Calculated properties

| Compound | Space group | System | Method | Remark | Result | measured |
|---|---|---|---|---|---|---|
| Ca2Mg2AsS2Cl | Imm2 | - | DFT-LDA | - | directionally averaged hole effective mass (harmonic mean) 0.538 m_e | - |
| SrSb2SnO6 | R3 | - | DFT-LDA | - | direction-averaged optical dielectric constant 4.281; static refractive index n(0) averaged over directions 2.069; Δn (ne − no) -0.073 | - |
| Cr6MnCoSn4 | I4mm | - | PET-OMat-S (machine-learned potential) | - | Voigt–Reuss–Hill shear modulus 42.11 GPa; Young's modulus (Voigt–Reuss–Hill average) 97.16 GPa; frequency of the highest optical mode at Γ in the computed cell 266.7 cm-1; formation energy referenced to the P4mm phases of Cr3MnSn2 and Cr3CoSn2 -2.120 meV/atom; isotropic Poisson ratio (VRH) 0.154; longitudinal wave speed cL in a polycrystal 3.503 km s⁻¹ | - |
| PbSnSSe | P2/m | -0.5% uniaxial strain along [100] | DFT (PBEsol) | - | elastic strain energy 0.122 meV/atom; applied uniaxial stress (σ > 0 for tension) -0.299 GPa | - |
| CsKSeS | P3m1 | - | DFT (PBEsol) | - | calculated minimum vertical band gap 1.334 eV | - |
| NbTa2Mo | F-43m | - | DFT-LDA | - | DOS within ~0.2 eV of EF 1.033 states/eV per atom; mean magnitude of the group velocity on the Fermi surface 6.112 10⁵ m/s | - |
| Mo2Co | I4/mcm | - | DFT (PBEsol) | - | DOS within ~0.2 eV of EF 1.032 states/eV per atom; Voigt–Reuss–Hill shear modulus 120.1 GPa; Young's modulus (Voigt–Reuss–Hill average) 316.0 GPa; single-crystal elastic constant C11 429.6 GPa; single-crystal elastic constant C12 228.1 GPa; single-crystal elastic constant C13 195.0 GPa | - |
| W8Al3B | P422 | - | LAK | doubtful: it includes the strain energy of another functional's geometry | ΔEf 0.11 eV/atom | - |
| BaAu4Sb | F-43m | - | HSE06 hybrid DFT | - | ΔEf -0.37 eV/atom | - |
| Cu8PdPt | P4/m | - | r²SCAN+SOC | - | V/N 12.3 Å³/atom | - |
| TiMo2Zr6N3 | C2/m | - | r²SCAN+D3(BJ)-ATM | - | ΔEf -0.87 eV/atom | - |
| CuAgGa2Se2Te2 | P1 | - | DFT-LDA | doubtful: it includes the strain energy of another functional's geometry | ΔEf -0.29 eV/atom | - |
| Rb2AgInBr4 | P2/m | - | r2SCAN meta-GGA | without LO-TO splitting | top zone-centre optical mode 113 cm-1 | - |
| ScAgS2 | P-3m1 | - | BEEF-vdW | without LO-TO splitting | top zone-centre optical mode 304 cm-1 | - |
| PoAlGaO4 | I-4m2 | - | r2SCAN meta-GGA | - | lowest zone-center optical phonon frequency (negative if imaginary) 42.40 cm-1; direction-averaged optical dielectric constant 3.505; static refractive index n(0) averaged over directions 1.872 | - |
| dhcp palladium | - | +1.6% uniaxial strain along [11-20] | DFT (PBEsol) | - | V/N 14.6 Å³/atom | unstrained Pd (Fm-3m): volume = 14.75 Å³/atom (diffraction) |
| Al4AsSb3 | Pmm2 | - | optB88-vdW | - | calculated minimum vertical band gap 0.823 eV | - |
| InGa3P2As2 | R3m | +1.12% shear strain between [0001] and [1-100] | HSE06 hybrid DFT | - | calculated minimum vertical band gap 1.000 eV; elastic strain energy 0.360 meV/atom; τ_shear 0.449 GPa | - |
| MgHfO3 (magnesium hafnate) | Cmcm | - | DFT (PBEsol) | - | lowest zone-center optical phonon frequency (negative if imaginary) -34.39 cm-1; direction-averaged optical dielectric constant 4.371; static refractive index n(0) averaged over directions 2.091 | - |
| Ba3Zn3AsP2H3 | R3 | - | MACE-MPA-0 (machine-learned potential) | - | bulk modulus B0 51 GPa | - |
| In2S2Te | I41md | - | r2SCAN meta-GGA | - | Debye temperature ΘD from the average sound velocity 175.6 K | - |
| HfPb2GeO8 | Cmmm | - | WC | - | calculated minimum vertical band gap 0.173 eV | - |
| SrZn2PtGe | I4mm | - | PET-OMat-S (machine-learned potential) | - | ΔEf -0.56 eV/atom | - |
| Pb4SSe2Te | R3m | at 6 GPa | r2SCAN meta-GGA | - | V/N 27.2 Å³/atom | - |
| Ir2AgAuSn8 | I4/mmm | - | DFT (PBEsol) | - | DOS within ~0.4 eV of EF 0.431 states/eV per atom | - |
| Sc3Bi2Se | Immm | - | HSE06 hybrid DFT | - | lowest zone-center optical phonon frequency (negative if imaginary) 49.89 cm-1 | - |
| CsSnBr3 | I4/mcm | on the lattice of CsPbBr3 | HISS | - | calculated band gap Eg 1.38 eV | - |
| CdGa2SnAs4 | I-42m | - | HSE06 hybrid DFT | - | directionally averaged hole effective mass (harmonic mean) 0.084 m_e | - |
| Li2Ni3Si | R-3m | - | DFT (PBEsol) | - | calculated band gap Eg 0.00 eV | - |
| CsMgAgSe2 | Cmme | - | HSE06 hybrid DFT | - | calculated band gap Eg 3.06 eV | - |
| Al5As2Sb3 | R-3m | - | HSE06 hybrid DFT | - | calculated band gap Eg 0.00 eV | - |
| Na2TaBiO6 | R3 | +0.8% biaxial strain in the (0001) plane | DFT (PBEsol) | without LO-TO splitting | top zone-centre optical mode 794 cm-1 | - |